formula  space group  system  theory  remark  result  experiment
wolframite-type GaTaO4  P2/c  +2% biaxial strain in the (001) plane  HSE06  -  computed smallest direct gap 5.392 eV; energy relative to the unstrained cell 9.392 meV/atom; mean in-plane stress, positive in tension 6.819 GPa  -
HgMg4S5  I-4  -  r²SCAN  -  computed smallest direct gap 2.886 eV  -
Al4Ga2LuP7  Imm2  under 2 GPa  MN15  -  computed smallest direct gap 3.286 eV  -
C6N12O16  P2_1/c  -  DD-PBE0  -  computed smallest direct gap 5.978 eV  -
Hg5Se4Te  R3m  at the lattice parameters of Cd5Se4Te  PBEsol0  doubtful: the k-mesh, or the interpolation on it, may be too coarse  computed smallest direct gap 0.245 eV  -
Ba3SSe2  P-3m1  +2% biaxial strain in the (11-20) plane  PBEsol  -  computed smallest direct gap 1.982 eV  -
LaSe4V  I4_1/a  -  evGW@r2SCAN  -  computed smallest direct gap 1.871 eV  -
GaS  R-3m  +1% biaxial strain in the (10-10) plane  HSE06+D3  -  computed smallest direct gap 2.682 eV; hole mass (harmonic mean over directions) 0.557 m_e; energy relative to the unstrained cell 1.050 meV/atom; mean in-plane stress, positive in tension 0.962 GPa  GaS (3-layer polytype, R-3m): band gap = 2.55 eV (film, room-temperature photoluminescence)
AuBiCs2  Cmcm  -  r²SCAN  -  computed smallest direct gap 1.143 eV  -
orthorhombic antiperovskite Ca3OSi  Pnma  under biaxial strain of +0.5% in the (010) plane  HSE06  -  computed smallest direct gap 0.631 eV; energy relative to the unstrained cell 0.078 meV/atom; mean in-plane stress, positive in tension 0.739 GPa  unstrained Ca3OSi (Pnma): band gap = 0.87 eV (powder, diffuse reflectance)
vacancy-ordered double perovskite Br6Rb2Se  -  -  HSE06  -  computed smallest direct gap 2.916 eV; hole mass (harmonic mean over directions) 1.859 m_e  -
cotunnite HfO2  -  under biaxial strain of -1.5% in the (001) plane  GLLB-SC  -  computed smallest direct gap 5.955 eV  unstrained HfO2 (phase not stated): smallest direct gap = 5.9 eV
Na4GaCl5  C2/m  +2% biaxial strain in the (001) plane  HSE06  -  computed smallest direct gap 4.928 eV; energy relative to the unstrained cell 2.114 meV/atom; mean in-plane stress, positive in tension 0.839 GPa  -
SbAsSe4  P-1  -  HSE06+D3  -  computed smallest direct gap 1.598 eV; hole mass (harmonic mean over directions) 1.185 m_e  -
As6Ga6InSb  R3m  -  SOGGA11-X  -  computed smallest direct gap 1.867 eV  -
Ga3SSe2  P3m1  under biaxial strain of -1.5% in the (0001) plane  HSE06+D3  -  computed smallest direct gap 2.377 eV; hole mass (harmonic mean over directions) 0.444 m_e; energy relative to the unstrained cell 4.635 meV/atom; mean in-plane stress, positive in tension -2.012 GPa  -